DFT (r2SCAN) run on orthorhombic Cd3S2Te (Imm2, no. 44) finished: ρ_calc = 5.167 g cm⁻³, mean distance to the closest neighbouring atom = 2.593 Å, a = 4.321 Å, b lattice parameter = 12.97 Å, c lattice constant = 6.068 Å, average Cd-site bond length (4 nearest neighbors) = 2.646 Å
DFT-PBEsol run on SrLaYAg (P4mm), on the lattice of CaLaYAg (remark: doubtful) finished: average vF = 2.970 10⁵ m/s
DFT-PBEsol run on tetragonal Ag2CuGeS4 (I-4, no. 82) finished: wavenumber of the lowest-lying optical phonon at the Brillouin zone centre (negative if imaginary) = 44.94 cm-1, 300 K lattice-scattering resistivity in the basal plane = 75.79 uOhm cm, phonon contribution to the c-axis resistivity at 300 K = 87.23 uOhm cm, electron-phonon coupling constant λ = 0.433, mean free path of electrons at 300 K = 3.734 nm
vdW-DF2 run on orthorhombic BaAlAuGa2 (Imm2, no. 44) finished: electronic DOS in a window of about ±0.2 eV centered on the Fermi energy = 0.445 states/eV per atom
r2SCAN+rVV10 run on rock-salt InN (Fm-3m), +1% uniaxial strain along [111] finished: mean atomic volume = 12.6 Å³/atom [lab value: unstrained InN (P63mc): volume = 15.39 Å³/atom (diffraction)]
SOGGA11 run on orthorhombic RbNbSe3 (Cmc2_1, no. 36), (001)-plane biaxial strain: +2% (remark: doubtful: it relaxed to a cell whose proportions differ from the given one's by over 8%) finished: wavenumber of the lowest-lying optical phonon at the Brillouin zone centre (negative if imaginary) = 13.78 cm-1
PET-MAD-S 1.6 (machine-learned potential) run on rhombohedral Hf5C2Ge2Sn (R3m, no. 160) finished: mean atomic volume = 20.5 Å³/atom
hybrid DFT (HSE06) run on CoIr3Sb4Te4 (R3), -1.2% biaxial strain in the (0001) plane finished: calculated smallest valence-to-conduction band gap at the same k-point = 1.368 eV, energy difference ΔE with respect to the unstrained lattice = 5.287 meV atom⁻¹, average in-plane stress (tensile positive) = -3.366 GPa
HSE06+D3 run on Ga2TeS (P63mc) finished: calculated bandgap energy = 1.46 eV
hybrid DFT (HSE06) run on orthorhombic Au5Cu (Pmmm, no. 47) finished: enthalpy of formation = -0.03 eV/atom
DFT (r2SCAN) run on tetragonal ZrTi2CuCd2 (I4/mmm, no. 139), with the lattice vectors of ZrTi2CuIn2 finished: wavenumber of the lowest-lying optical phonon at the Brillouin zone centre (negative if imaginary) = 57.74 cm-1
DD-r2SCANH run on elpasolite Cs2NaScBr6 finished: calculated smallest valence-to-conduction band gap at the same k-point = 6.209 eV
MACE-MPA-0 (machine-learned potential) run on tetragonal BaSrPdO2Se (I4/mmm, no. 139) finished: second-order elastic constant C44 = 9.51 GPa, highest zone-center phonon frequency of the computed cell = 507.2 cm-1, ν_VRH = 0.333, longitudinal sound velocity vl (polycrystalline) = 3.746 km/s, speed of sound (shear waves, polycrystal) = 1.873 km/s, Debye temperature (elastic) = 229.4 K
DFT-PBEsol run on orthorhombic LiMgTlO3 (Imm2, no. 44) finished: ε(0) = 18.7
DFT-PBEsol run on CdMgSSe (R3m) (remark: doubtful) finished: average high-frequency dielectric constant = 5.643, long-wavelength index of refraction (isotropic average) = 2.376
hybrid DFT (HSE06) run on orthorhombic Ge2Sn4SiC (Amm2, no. 38), under uniaxial strain of +1.6% in the [100] direction, other dimensions fixed finished: wavenumber of the lowest-lying optical phonon at the Brillouin zone centre (negative if imaginary) = 49.01 cm-1